DFT results

PbRuO3 in I4/mcm
functional: DFT (PBEsol)
volume: 12.1 Å³/atom

Ag3Sn2Ta3 in P4mm
functional: PET-OMat-S (machine-learned potential)
formation energy: 0.10 eV/atom

CdP2Zn2 in P-42m, at p = 5 GPa
functional: WC
volume: 18.3 Å³/atom

SeTeZr in Pm
functional: PBE+D3(BJ)
formation energy: -1.10 eV/atom

Heusler GeMnNi2 in Fm-3m, under uniaxial strain of +3% in the [001] direction
functional: DFT (r2SCAN)
magnetic moment: 1.06 μB/atom

MoO6W in Amm2, biaxially strained by +2% in the (001) plane
functional: DFT (r2SCAN)
calculated smallest direct gap: 1.750 eV

AlTi in P-6m2
functional: DFT (LDA)
volume: 15.8 Å³/atom

CaO9Pb2Zr3 in P4mm, biaxially strained by -1% in the (001) plane
functional: DFT (PBEsol)
energy relative to the unstrained cell: 1.760 meV/atom
mean in-plane stress, positive in tension: -1.892 GPa

N2OTi2Zr in I4mm, biaxially strained by +1.5% in the (100) plane
functional: DFT (r2SCAN)
volume: 10.7 Å³/atom

Ga2SeTe in P-3m1, under uniaxial strain of +1.5% in the [1-100] direction
functional: r²SCAN+rVV10
volume: 27.7 Å³/atom

Co3TaZr2 in Cm
functional: DFT (PBEsol)
density: 9.799 g/cm³
mean distance to the nearest neighbour: 2.426 Å
lattice constant a: 10.22 Å
lattice constant b: 4.010 Å
lattice constant c: 8.963 Å
β of the conventional cell: 94.63 °

GeSSe in P-3m1
functional: rVV10
volume: 22.1 Å³/atom

Ge2HfMgO5 in P3m1
functional: rVV10
formation energy: -2.11 eV/atom

O4SiSn in Cmmm
functional: rigid-ion Morse (force field)
bulk modulus: 259 GPa

Be2NbSi2Y in P-3m1, biaxially strained by +1% in the (0001) plane
functional: DFT (PBEsol)
volume: 14.8 Å³/atom

hcp Ti, biaxially strained by -1.6% in the (0001) plane
functional: DFT (r2SCAN)
volume: 17.0 Å³/atom
experiment: unstrained Ti (P63/mmc): volume 17.66 Å³/atom (diffraction)